DFT results

Compound & Symmetry & System & observed & Theory & Theoretical energy gap [eV] \\
\hline
zinc-blende ZnS & F-43m & - & band gap 3.6 eV (sphalerite, at Γ) & HSE06@PBE & 3.41 \\
ReMoWS9 & P3m1 & - & - & DFT-LDA & 0.00 \\
Ga7CCl12 & R-3, rhombohedral & - & - & DFT-LDA & 0.00 \\
ordered In0.25Ga0.75N & P3m1, trigonal & -2.4% axial strain in the [0001] direction & In0.25Ga0.75N (alloy, wurtzite, P63mc): band gap 2.71 eV (film, spectroscopic ellipsometry) & DFT (PBE) & 0.56 \\
LiNa5S6 & Amm2, orthorhombic & ε_biax = -2.25% in the (001) plane, all other strains zero & - & HSE06@PBE & 1.63 \\
TiSeTe & - & sheet & - & PW91 & 0.00 \\
ordered Hf0.5Zr0.25Ti0.25S2 & P-42m, tetragonal & pressurized to 2.5 GPa & - & mBJ & 1.19 \\
TiBaO3 & Pm-3m, cubic & using the SrTiO3 cell parameters & unstrained TiBaO3 (Pm-3m): band gap 3.41 eV (thermal gap from high-temperature equilibrium conductivity (above 600 C), conductivity minimum vs PO2) & hybrid DFT (HSE06) & 3.40 \\
ordered In0.5Ga0.5S & P6_3mc, hexagonal & -1.5% (0001) biaxial strain & - & DFT-LDA & 1.10 \\
Ge2CO6 & C2, monoclinic & +1.5% [010]/[100] shear strain & - & DFT (r2SCAN) & 4.39 \\
PtHfSe4 & P2/m, monoclinic & - & - & hybrid DFT (HSE06) & 0.56 \\
GaInO3 II & - & - & GaInO3 (β-Ga2O3 type, C2/m): band gap 3.3 eV (approximate) & hybrid DFT (HSE06) & 3.22 \\
Rb2SeCl3I3 & R3m & - & - & DFT (r2SCAN) & 1.55 \\
cotunnite-type BaI2 & - & - & - & revPBE & 3.63 \\
ZrO2 & C2/m, monoclinic & - & ZrO2 (phase not stated): band gap 5.8 eV & HSE06@PBE & 6.35 \\
TiSi & Cmmm & +1.12% shear strain between [010] and [001] & unstrained TiSi (Pnma): band gap 0 eV (metallic, no gap) & DFT (PBE) & 0.00 \\
PbHfSrBaO6 & F-43m, cubic & - & - & HSE06@PBE & 3.77 \\
Ni2CoPtB2 & Fmm2, orthorhombic & - & - & DFT (PBE) & 0.00 \\
Ni6BAs2 & P-62m, hexagonal & using the Ni6BSi2 cell parameters & - & RPBE & 0.00 \\
TiSnBa2O6 & Amm2, orthorhombic & - & - & hybrid DFT (HSE06) & 3.77 \\
2H-SnS2 & P-3m1, trigonal & -1.6% (0001) biaxial strain & unstrained SnS2 (berndtite, P-3m1): band gap 2.1 eV & PBE+D3 & 1.44 \\
NbAs & I4_1md, tetragonal & ε_biax = +2% in the (001) plane, all other strains zero & unstrained NbAs (I41md): band gap 0 eV (a metal, no gap) & WC & 0.00 \\
AgO4I & I-42m & +2.4% biaxial strain in the (001) plane & unstrained AgO4I (I41/a): band gap 1.69 eV (direct) & DFT (r2SCAN) & 0.35 \\
Ge4SSe3 & Pm & at 2 GPa & GeS0.25Se0.75 (alloy, Pnma): band gap 1.27 eV (nanostructure, diffuse reflectance) & B3LYP & 1.54 \\